Calculated properties

According to PET-OMAD-S (machine-learned potential), the neutral point defect V_Si (next to 2 Nb, 4 Pt and 2 Si) in orthorhombic NbPt2Si3 [Pmc21] (supercell size: 24 atoms, reference: pure elements) has a formation energy E_f of 3.00 eV. At the PET-OMat-S (machine-learned potential) level, tetragonal Pt6AgAu5 [I4mm] shows a bulk elastic modulus of 169 GPa. At the PBEsol level, the orthorhombic Ir3Pt(010) surface [Pmmn] (5.8-Å-thick slab) shows a mean density of states in a window of roughly ±0.2 eV centred on E_F of 1.366 states/eV per atom. According to PBE+D3(BJ), the point defect Se_S (site 1 of 4) in orthorhombic ordered W0.75Mo0.25S2 [Pmm2] (1/16 substitution) has a length of lattice vector a of 3.160 angstrom, a b lattice parameter of 12.19 angstrom, a lattice constant c of 5.474 angstrom, an average bond length at the dopant site (3 nearest neighbors) of 2.521 angstrom and a volume change per atom of 0.928 %. According to PBEsol, monoclinic PdPtTe2 [P21/m] has a length of lattice vector a of 6.885 angstrom, a b lattice parameter of 3.970 angstrom, a lattice constant c of 6.902 angstrom, a mass density of 10.39 g/cm³, a mean nearest-neighbour distance of 2.596 angstrom and a lattice angle β of the conventional cell of 109.5 °. According to PBEsol, a nanosheet of NbWSe4 has a mean density of states in a window of roughly ±0.4 eV centred on E_F of 0.527 states/eV per atom. At the PBE level, the orthorhombic Cd3Se2S(100) surface [Imm2] (6.5-Å-thick slab) shows a mean nearest-neighbour distance of 2.563 angstrom, a film thickness t from the outermost nuclear positions of 4.702 angstrom and a shortest interatomic distance of 2.492 angstrom. According to PBEsol+D3(BJ), the γ-CuBr(110) surface (4.0-Å-thick slab) has a CBM depth below vacuum of 3.28 eV. At the PBEsol level, rhombohedral RuIr [R-3m] shows a cell volume per atom of 13.7 Å³/atom. At the SCAN level, the neutral point defect V_Cd in wurtzite CdO [P63mc] (biaxially strained by -1% in the (0001) plane, supercell of 36 atoms, cadmium-rich) (remark: doubtful: it includes the strain energy of another functional's geometry) shows a formation energy E_f of 5.54 eV. At the r²SCAN+D3(BJ) level, the rhombohedral ordered ZnSe0.2Te0.8(11-20) surface [R3m] (6.4-Å-thick slab) (remark: doubtful: it includes the strain energy of another functional's geometry) shows a surface formation energy of 0.46 J/m^2. According to PBE, the (0001) surface of Cu3Sn [P63/mmc] (4.3 Å film) has a mean density of states in a window of roughly ±0.2 eV centred on E_F of 0.499 states/eV per atom. At the PBE level, the neutral point defect V_Hf (site 1 of 2) in orthorhombic ordered Hf0.75Zr0.25O2 [Pmm2] (supercell size: 24 atoms, reference: pure elements) (remark: doubtful: it includes the strain energy of another functional's geometry) shows a formation energy E_f of 15.98 eV. According to PBE, the trigonal InGaAsSb(11-20) surface [P3m1] (4.4-Å-thick slab) has a mean nearest-neighbour distance of 2.550 angstrom, a film thickness t from the outermost nuclear positions of 3.182 angstrom and a shortest interatomic distance of 2.452 angstrom. At the PBE+D3(BJ) level, a nanosheet of monoclinic Hf2ZrSe3Te3 [Cm] (2L) shows a mean density of states in a window of roughly ±0.2 eV centred on E_F of 0.186 states/eV per atom. According to PBE, Cl substituting for Se in Cd2SSe [P-4m2] (1 in 8) has a length of lattice vector a of 4.290 angstrom, a lattice constant c of 6.094 angstrom, an average bond length at the dopant site (4 nearest neighbors) of 2.847 angstrom and a volume change per atom of 1.371 %. At the HSE06 level, the ilmenite-type KSbO3(11-20) surface (11.0-Å-thick slab) shows a CBM depth below vacuum of 3.57 eV. According to PBE, the δ-WN(11-20) surface (7.1-Å-thick slab) (remark: doubtful: it includes the strain energy of another functional's geometry) has a surface formation energy of 2.08 J/m^2. According to MACE-MPA-0 (machine-learned potential), the point defect Al_Ge in trigonal GeSi5 [P-3m1] (1/8 substitution) has a substitution energy E_sub of 0.49 eV. According to SevenNet-l3i5 (machine-learned potential), monoclinic Hf2CN [C2/m] has a formation enthalpy of -1.45 eV per atom. At the r2SCAN level, the (100) surface of ZrTiO4 [Pmma] (5.8 Å film) shows a calculated bandgap energy of 2.63 eV. Measurements on bulk ZrTiO4 (alloy, Pbcn) find a band gap of 3.65 eV (diffuse reflectance at room temperature). At the r²SCAN+D3(BJ) level, a nanosheet of monoclinic WMoS2Te2 [Cm] (2L) shows an IP of 5.14 eV. According to PBEsol, the (110) surface of zinc-blende MgSe [F-43m] (6.3 Å film) has a CBM depth below vacuum of 3.36 eV. According to PBE, the (10-10) surface of 2H-SiC [P63mc] (5.4 Å film, hydrogen-capped) has a surface energy γ relative to the bulk crystal and gas-phase H2 of -0.048 J/m^2. At the PBE level, the trigonal Sn3Se2Te(11-20) surface [P-3m1] (6.5-Å-thick slab) shows a WF of 4.22 eV. According to LDA, the tetragonal ordered Ge0.75Si0.25(100) surface [P-4m2] (hydrogen-terminated film, 13.9 Å thick) (remark: doubtful: it includes the strain energy of another functional's geometry) has a surface energy γ relative to the bulk crystal and gas-phase H2 of 0.150 J/m^2. According to HSE06@PBE, the (111) surface of cubic SrF2 [Fm-3m] (13.5 Å film) has a CBM depth below vacuum of 1.14 eV. According to LDA, 3R-WS2 has a formation enthalpy of -1.08 eV per atom. In experiments on WS2 (P63/mmc), the formation enthalpy is -62 kcal/mol (298 K). At the r²SCAN+rVV10 level, trigonal Hf2TiCN2 [P3m1] shows a mean density of states in a window of roughly ±0.4 eV centred on E_F of 0.289 states/eV per atom. According to optB88-vdW, CsTiBr3 [P63/mmc] (remark: doubtful) has a mean density of states in a window of roughly ±0.4 eV centred on E_F of 0.592 states/eV per atom and a spin polarization near E_F of 77.40 %. At the r2SCAN level, the orthorhombic Ta2O5(010) surface [Cmmm] (13.1-Å-thick slab) shows a CBM depth below vacuum of 4.59 eV. Experiment gives Ta2O5 (phase not stated) an electron affinity of 3.3 eV. At the WC level, the (110) surface of Al2MnCu [P4/mmm] (8.0 Å film) (remark: doubtful: it includes the strain energy of another functional's geometry) shows a surface formation energy of 1.76 J/m^2.